Simulation summary

Calculations on C<sub>18</sub>H<sub>12</sub>N<sub>4</sub> (P-1, #2) (+3% (001) biaxial strain, out-of-plane dimension fixed) with HSE06+D3 yield a calculated E<sub>g</sub> of 2.5 eV.
With TASK, we obtain for MgZnS2 (Pmc21) (-3.6% uniaxial strain along [010]) a calculated E<sub>g</sub> of 4.3 eV.
With r2SCAN+rVV10, we obtain for C<sub>4</sub>H<sub>9</sub>PO<sub>4</sub>S (Pc, #7) a calculated E<sub>g</sub> of 4.3 eV.
With r²SCAN, we obtain for La<sub>3</sub>Pt<sub>2</sub>O<sub>7</sub> (lanthanum platinum oxide) (I4/mmm, #139) a calculated E<sub>g</sub> of 0.0 eV.
In experiments on unstrained PtSn4 (orthorhombic PtSn4 type, Ccce), the band gap is 0 eV (metallic, no gap). Calculations on PtSn<sub>4</sub> intermetallic (Ccce, #68) (+1.5% shear deformation between [010] and [001]) with r2SCAN+D3(BJ) yield a calculated E<sub>g</sub> of 0.0 eV.
Calculations on Pt<sub>2</sub>ZnSi<sub>2</sub> (platinum zinc silicide) (P-3m1, #164) (P = 8 GPa) with rVV10 yield a calculated E<sub>g</sub> of 0.0 eV.
With DD-RSH-CAM, we obtain for C<sub>28</sub>H<sub>30</sub>O<sub>2</sub>S<sub>2</sub> (P-1, #2) a calculated E<sub>g</sub> of 2.6 eV.
With HSE, we obtain for MgGa<sub>2</sub>SSe<sub>3</sub> (P1, #1) (ε_[001] = -1%, uniaxial) a calculated E<sub>g</sub> of 3.1 eV.
Calculations on TiIr<sub>2</sub>Ni intermetallic (I-4m2, #119) with DFT-LDA yield a calculated E<sub>g</sub> of 0.0 eV.
Calculations on TiSnPtSe<sub>6</sub> (titanium tin platinum selenide) (P312, #149) (P = 2 GPa) with DFT-LDA yield a calculated E<sub>g</sub> of 0.0 eV.
With r2SCAN+rVV10, we obtain for Nb<sub>3</sub>WTe<sub>2</sub>S<sub>2</sub>Se<sub>4</sub> (Pm, #6) a calculated E<sub>g</sub> of 0.0 eV.
With optB86b-vdW, we obtain for ferrous bromide (FeBr<sub>2</sub>) (C2/m, #12) (with the lattice vectors of MnBr<sub>2</sub>) a calculated E<sub>g</sub> of 0.0 eV.